Within optB88-vdW, cubic MgCoIrSn [#216] is found to have a calculated electronic band gap of 0.00 eV.

Within r²SCAN, rhombohedral Zn2SbTi3O8 [#166] (+2% (10-10) biaxial strain) is found to have a calculated electronic band gap of 0.00 eV.

Within PBEsol+DMFT, orthorhombic Hf3PdO [#63] is found to have a calculated electronic band gap of 0.00 eV.

cubic PtNiAl2 [#225] was studied in HSE03, where its calculated electronic band gap equals 0.00 eV.

Within PBEsol, orthorhombic CrPSiO [#26] (spin spiral with a rotation angle of 90°) is found to have a calculated electronic band gap of 0.00 eV.

tetragonal CaYPd4Si2P2 [#99] (uniaxially strained by +3% along [110]) was studied in SG4, where its calculated electronic band gap equals 0.00 eV.

cubic Ag3TlZrS4 [#215] (in the Ag3TlTiS4 lattice) was studied in HSE06, where its calculated electronic band gap equals 2.93 eV.

Within HSEsol, orthorhombic Ca3SiO [#74] (uniaxially strained by -1% along [100]) is found to have a calculated electronic band gap of 0.52 eV. When unstrained Ca3SiO (Imma) is measured, the band gap is 0.87 eV (powder, diffuse reflectance).

Within HSE06, tetragonal Pb3Sn2Se5 [#139] (+0.5% (001) biaxial strain) is found to have a calculated electronic band gap of 0.18 eV.

Within optB88-vdW, orthorhombic Ta2NbIr3Al3 [#38] is found to have a calculated electronic band gap of 0.00 eV.

hexagonal Ti6CuTeSe [#174] was studied in HISS+SOC, where its calculated electronic band gap equals 0.00 eV.

Within r²SCAN, tetragonal BeCdGe2As4 [#121] (in the BeZnGe2As4 lattice) is found to have a calculated electronic band gap of 0.00 eV.

Mg3MoN4 [Pmn21] (+1.5% biaxial strain in the (010) plane) was studied in DSH, where its calculated electronic band gap equals 5.00 eV.

Within HSE12s, Zr2Al3 [Fdd2] (-3% biaxial strain in the (001) plane) is found to have a calculated electronic band gap of 0.00 eV.

Within BEEF-vdW, ScPt2Al [Fm-3m] is found to have a calculated electronic band gap of 0.00 eV.

orthorhombic Ba3CdO4 [#38] (in the Ba3PbO4 lattice) was studied in HSE06, where its calculated electronic band gap equals 1.68 eV.

Within r2SCAN+D3(BJ), rhombohedral Bi3S4 [#166] (+1.6% biaxial strain parallel to (0001), zero out-of-plane strain) is found to have a calculated electronic band gap of 0.00 eV.

Within PBEsol, tetragonal NbMo2CrN2 [#99] (+1% (001) biaxial strain) is found to have a calculated electronic band gap of 0.00 eV.

Within HSE03, Pb3SnS4 [C2/c] (-1.5% uniaxial strain along [001]) is found to have a calculated electronic band gap of 0.22 eV.

rhombohedral Pt6Al8Si [#148] was studied in HSE06, where its calculated electronic band gap equals 0.00 eV.

Within evGW@r2SCAN, triclinic CsRb3Cd4O2Se4 [#1] is found to have a calculated electronic band gap of 2.87 eV.

Within LDA, orthorhombic Mo2VReTe8 [#44] (+2% (010) biaxial strain) is found to have a calculated electronic band gap of 0.15 eV.

Within HSE06, tetragonal Mg3SeTe2 [#119] is found to have a calculated electronic band gap of 3.02 eV.

Cd2HgZn2Te5 [I-4m2] (on the lattice of Mg2HgZn2Te5) was studied in r2SCAN0, where its calculated electronic band gap equals 2.37 eV.